DFT results

[OFR2] VMoN (P31m), on the lattice of TiMoN: density of states within about 0.2 eV of the Fermi energy = 0.838 states/eV per atom
[PBEsol+SOC] HfZrAu8 (P4/m) (remark: doubtful): density of states within about 0.2 eV of the Fermi energy = 0.344 states/eV per atom
[HSE06] RhRuZrMg (#99): density of states within about 0.2 eV of the Fermi energy = 0.340 states/eV per atom, average vF = 6.597 10⁵ m/s
[GGA-PBEsol] In2Rh (#36), -1.5% uniaxial strain along [001]: density of states within about 0.2 eV of the Fermi energy = 0.438 states/eV per atom, elastic strain energy = 0.801 meV atom⁻¹, stress along the uniaxial loading direction (positive for tension) = -0.820 GPa
[rVV10] PtNbHfS6 (#156): density of states within about 0.2 eV of the Fermi energy = 0.301 states/eV per atom
[HISS] NiZrTi2 (#123), on the lattice of Ti2NbNi (remark: doubtful: it relaxed to a cell whose proportions differ from the given one's by over 8%): density of states within about 0.2 eV of the Fermi energy = 0.558 states/eV per atom, average vF = 3.733 10⁵ m/s
[SCAN] Zr2B (#160): density of states within about 0.2 eV of the Fermi energy = 0.675 states/eV per atom
[GGA-PBEsol] PtFe3 (R-3m): density of states within about 0.2 eV of the Fermi energy = 0.927 states/eV per atom, average vF = 3.022 10⁵ m/s, degree of spin polarisation around EF = -50.90 %, maximum local spin moment = 2.766 μ_B [experimental value: PtFe3 (Pm-3m): ordered moment 2.7 μB (for Fe)]
[AM05] Zr3Lu (#123): density of states within about 0.2 eV of the Fermi energy = 1.554 states/eV per atom, average vF = 2.716 10⁵ m/s
[optB88-vdW] AlAg2Cu (#139), on the lattice of CuAg2In: density of states within about 0.2 eV of the Fermi energy = 0.332 states/eV per atom, average vF = 10.63 10⁵ m/s
[r²SCAN] Ba2NbS2Se2 (I4/mmm): density of states within about 0.2 eV of the Fermi energy = 0.535 states/eV per atom
[optB88-vdW] Ir3SrB2 (#191): density of states within about 0.2 eV of the Fermi energy = 0.175 states/eV per atom